DFT results

When unstrained BiSe (P-3m1) is measured, a = 5.99 Å (298 K). When unstrained BiSe (nevskite, P-3m1) is measured, the density is 8.31 g/cm³. PBE+D3(BJ) gives nevskite (BiSe) (space group P-3m1) (-2.4% (0001) biaxial strain) a unit-cell edge length a of 4.119 Å, a length of lattice vector c of 23.27 Å, a calculated density of 8.392 g/cm³, an average nearest-neighbour interatomic distance of 2.916 Å, a smallest first-neighbour distance of bismuth of 2.849 Å and a first-shell Bi bond distance (max.) of 3.417 Å. PBE gives ordered PbSe0.5Te0.5 (space group P4/mmm) (-0.75% strain applied along the [110] axis) a unit-cell edge length a of 4.516 Å, a length of lattice vector c of 6.412 Å, a calculated density of 7.886 g/cm³, an average nearest-neighbour interatomic distance of 3.180 Å, a smallest first-neighbour distance of selenium of 3.180 Å and a first-shell Se bond distance (max.) of 3.206 Å. PBEsol predicts that ordered PbZr0.5Ti0.5O3 (space group P4mm) has a unit-cell edge length a of 3.994 Å, a length of lattice vector c of 8.413 Å, a calculated density of 8.036 g/cm³ and an average nearest-neighbour interatomic distance of 2.066 Å. Experiment gives NbRu2Al (Fm-3m) at ambient pressure a = 6.15 Å (295 K, powder X-ray diffraction). PBEsol gives NbRu2Al (space group Fm-3m) (at 1.5 GPa) a unit-cell edge length a of 6.111 Å, a calculated density of 9.374 g/cm³, an average nearest-neighbour interatomic distance of 2.646 Å, a smallest first-neighbour distance of ruthenium of 2.646 Å, a first-shell Ru bond distance (max.) of 2.646 Å and a relative volume variation of -0.584 %. In the lab, BiVO4 (pucherite, Pbcn) at ambient pressure shows a density of 6.57 g/cm³. PBEsol gives BiVO4 (space group P-1) (5 GPa) a unit-cell edge length a of 5.255 Å, a b-axis length of 7.059 Å, a length of lattice vector c of 7.888 Å, a calculated density of 7.626 g/cm³, an average nearest-neighbour interatomic distance of 1.841 Å and a mean V-site bond distance (CN = 6) of 1.909 Å. In experiments on BaMo6S8 (R-3), a = 9.277, c = 11.793 Å (177 K, diffraction). r2SCAN gives BaMo6S8 (space group R-3) a unit-cell edge length a of 9.368 Å, a length of lattice vector c of 11.85 Å, a calculated density of 5.363 g/cm³, an average nearest-neighbour interatomic distance of 2.456 Å, a smallest first-neighbour distance of barium of 2.991 Å and a first-shell Ba bond distance (max.) of 3.252 Å. PBE gives WTiO4 (space group Cmmm) (-3% strain applied along the [100] axis) a unit-cell edge length a of 6.484 Å, a b-axis length of 6.902 Å, a length of lattice vector c of 2.922 Å, a calculated density of 7.509 g/cm³, an average nearest-neighbour interatomic distance of 1.971 Å and a smallest first-neighbour distance of titanium of 1.958 Å. PBEsol predicts that ordered PtGe0.25Si0.75 (space group Pm) (+2.4% strain applied along the [100] axis) has a unit-cell edge length a of 5.765 Å, a b-axis length of 3.579 Å, a length of lattice vector c of 5.947 Å, a calculated density of 12.69 g/cm³, an average nearest-neighbour interatomic distance of 2.440 Å and a smallest first-neighbour distance of germanium of 2.510 Å. PBE predicts that Ta3W4Ag (space group Pm) (-0.5% strain applied along the [010] axis) has a unit-cell edge length a of 2.764 Å, a b-axis length of 4.632 Å, a length of lattice vector c of 10.65 Å, a calculated density of 16.94 g/cm³, an average nearest-neighbour interatomic distance of 2.750 Å and a smallest first-neighbour distance of tungsten of 2.710 Å. r2SCAN predicts that Na3In2CoO6 (space group C2/m) has a unit-cell edge length a of 5.427 Å, a b-axis length of 9.398 Å, a length of lattice vector c of 5.655 Å, a calculated density of 5.511 g/cm³, an average nearest-neighbour interatomic distance of 2.104 Å and a β (conventional cell) of 108.6 degrees. PBE gives La4Al3FeO12 (space group Im-3m) (remark: doubtful) a unit-cell edge length a of 7.628 Å, a smallest first-neighbour distance of aluminum of 1.891 Å and a first-shell Al bond distance (max.) of 1.907 Å. When unstrained SnS2 (2H, P-3m1) is measured, a = 3.647, c = 5.899 Å. When unstrained SnS2 (P-3m1) is measured, the density is 4.5 g/cm³ (288 to 298 K). PBE+D3(BJ) gives 2H-SnS2 (space group P-3m1) (+1% biaxial strain in the (0001) plane) a unit-cell edge length a of 3.707 Å, a length of lattice vector c of 5.721 Å, a calculated density of 4.460 g/cm³, an average nearest-neighbour interatomic distance of 2.594 Å, a smallest first-neighbour distance of tin of 2.594 Å and a first-shell Sn bond distance (max.) of 2.594 Å. PBE+D3(BJ) predicts that ordered AlSe0.5S0.5 (space group P-6m2) has a unit-cell edge length a of 3.636 Å, a length of lattice vector c of 15.99 Å, a calculated density of 2.994 g/cm³, an average nearest-neighbour interatomic distance of 2.382 Å, a smallest first-neighbour distance of selenium of 2.427 Å and a first-shell Se bond distance (max.) of 2.427 Å. PBE predicts that ordered Hg0.375Zn0.625S (space group P3m1) (+3% (0001) biaxial strain) has a unit-cell edge length a of 4.096 Å, a length of lattice vector c of 25.82 Å, a calculated density of 5.244 g/cm³, an average nearest-neighbour interatomic distance of 2.410 Å, a smallest first-neighbour distance of mercury of 2.567 Å and a first-shell Hg bond distance (max.) of 2.572 Å. As measured, unstrained Ge2As2Te5 (trigonal, P-3m1) has a = 4.084, c = 17.01 Å and a density of 6.3 g/cm³ (X-ray density). rev-vdW-DF2 predicts that Ge2As2Te5 (space group P-3m1) (-3% (0001) biaxial strain) has a unit-cell edge length a of 4.029 Å, a length of lattice vector c of 17.22 Å, a calculated density of 6.401 g/cm³, an average nearest-neighbour interatomic distance of 2.881 Å, a smallest first-neighbour distance of arsenic of 2.826 Å and a first-shell As bond distance (max.) of 3.006 Å. In the lab, unstrained MgCl2 (CdCl2 type, R-3m) shows a = 3.641 Å. In the lab, unstrained MgCl2 (R-3m) shows a density of 2.325 g/cm³ (298 K). PBE+D3(BJ) predicts that alpha-MgCl2 (+1.2% (0001) biaxial strain) has a unit-cell edge length a of 3.660 Å, a length of lattice vector c of 17.44 Å, a calculated density of 2.344 g/cm³, an average nearest-neighbour interatomic distance of 2.513 Å, a smallest first-neighbour distance of magnesium of 2.513 Å and a first-shell Mg bond distance (max.) of 2.513 Å. r2SCAN predicts that HfZrTi2O8 (space group C2/m) (-1% biaxial strain in the (100) plane) has a unit-cell edge length a of 9.549 Å, a b-axis length of 6.161 Å, a length of lattice vector c of 4.670 Å, a calculated density of 5.965 g/cm³, an average nearest-neighbour interatomic distance of 1.985 Å and a smallest first-neighbour distance of hafnium of 2.046 Å. PBEsol gives TiMo3Co8 (space group P-4m2) a unit-cell edge length a of 4.623 Å, a length of lattice vector c of 6.529 Å, a calculated density of 9.604 g/cm³, an average nearest-neighbour interatomic distance of 2.427 Å, a smallest first-neighbour distance of cobalt of 2.303 Å and a first-shell Co bond distance (max.) of 2.321 Å. PBEsol predicts that Ni2CuSn (space group Amm2) has a unit-cell edge length a of 4.231 Å, a b-axis length of 5.269 Å, a length of lattice vector c of 9.206 Å, a calculated density of 9.699 g/cm³ and an average nearest-neighbour interatomic distance of 2.538 Å. PBEsol predicts that Ta2TiVC4 (space group Pmmm) (+1.6% (010) biaxial strain) has a unit-cell edge length a of 3.124 Å, a b-axis length of 4.322 Å, a length of lattice vector c of 6.252 Å, a calculated density of 10.01 g/cm³, an average nearest-neighbour interatomic distance of 2.161 Å and a smallest first-neighbour distance of carbon of 2.161 Å. PBEsol gives HgBe3S4 (space group Pm) (4.5 GPa) a unit-cell edge length a of 5.876 Å, a b-axis length of 3.464 Å, a length of lattice vector c of 6.218 Å, a calculated density of 4.670 g/cm³, an average nearest-neighbour interatomic distance of 2.110 Å and a mean Be-site bond distance (CN = 4) of 2.105 Å. PBE+U gives CrSn7Ge2O20 (space group C2/m) a unit-cell edge length a of 14.27 Å, a b-axis length of 6.661 Å, a length of lattice vector c of 7.421 Å and a β (conventional cell) of 92.60 degrees. PBEsol gives Ca2Pd2Ge (space group Fdd2) a unit-cell edge length a of 9.852 Å, a b-axis length of 15.38 Å, a length of lattice vector c of 5.546 Å, a calculated density of 5.780 g/cm³, an average nearest-neighbour interatomic distance of 2.697 Å and a smallest first-neighbour distance of germanium of 2.483 Å. PBEsol gives a sheet of NbWS3Se a unit-cell edge length a of 3.261 Å, a b-axis length of 5.655 Å, an average nearest-neighbour interatomic distance of 2.432 Å and a height difference Δz between the highest and lowest atoms of 3.268 Å. rev-vdW-DF2 gives MgSn3Cd2O6 (space group P4mm) (3 GPa) a unit-cell edge length a of 3.964 Å, a length of lattice vector c of 11.68 Å, a calculated density of 6.345 g/cm³ and an average nearest-neighbour interatomic distance of 2.171 Å. PBE predicts that Ca2Fe5B4 (space group Fmmm) has a unit-cell edge length a of 5.131 Å, a b-axis length of 9.512 Å and a length of lattice vector c of 10.72 Å. PBE+D3(BJ) gives InGa5Se4S2 (space group Cm) (+2.4% (100) biaxial strain) a unit-cell edge length a of 15.96 Å, a b-axis length of 3.856 Å, a length of lattice vector c of 12.10 Å, a calculated density of 4.698 g/cm³, an average nearest-neighbour interatomic distance of 2.437 Å and a smallest first-neighbour distance of indium of 2.525 Å. PBE+U predicts that Ba3CrF10 (space group Cmcm) has a unit-cell edge length a of 11.04 Å, a b-axis length of 13.42 Å and a length of lattice vector c of 5.958 Å. PBE predicts that Ta3Nb3As2P4 (space group Cm) (-3% biaxial strain in the (001) plane) has a unit-cell edge length a of 11.66 Å, a b-axis length of 3.262 Å, a length of lattice vector c of 10.47 Å, a calculated density of 9.506 g/cm³, an average nearest-neighbour interatomic distance of 2.520 Å and a smallest first-neighbour distance of phosphorus of 2.486 Å. PBEsol predicts that Cu2AsCl (space group P3m1) (+2% (0001) biaxial strain) has a unit-cell edge length a of 3.387 Å, a length of lattice vector c of 6.827 Å, a calculated density of 5.814 g/cm³, an average nearest-neighbour interatomic distance of 2.357 Å, a smallest first-neighbour distance of chlorine of 2.249 Å and a first-shell Cl bond distance (max.) of 2.478 Å. r2SCAN predicts that ordered HgS0.25Se0.75 (space group P3m1) (-1.2% (0001) biaxial strain) has a unit-cell edge length a of 4.280 Å, a length of lattice vector c of 14.34 Å, a calculated density of 7.818 g/cm³, an average nearest-neighbour interatomic distance of 2.629 Å, a smallest first-neighbour distance of mercury of 2.563 Å and a first-shell Hg bond distance (max.) of 2.682 Å. r2SCAN gives Lu2ScAlO6 (space group I4/m) a unit-cell edge length a of 5.370 Å, a length of lattice vector c of 7.602 Å, a calculated density of 7.846 g/cm³, an average nearest-neighbour interatomic distance of 1.967 Å, a smallest first-neighbour distance of oxygen of 1.813 Å and a first-shell O bond distance (max.) of 2.311 Å.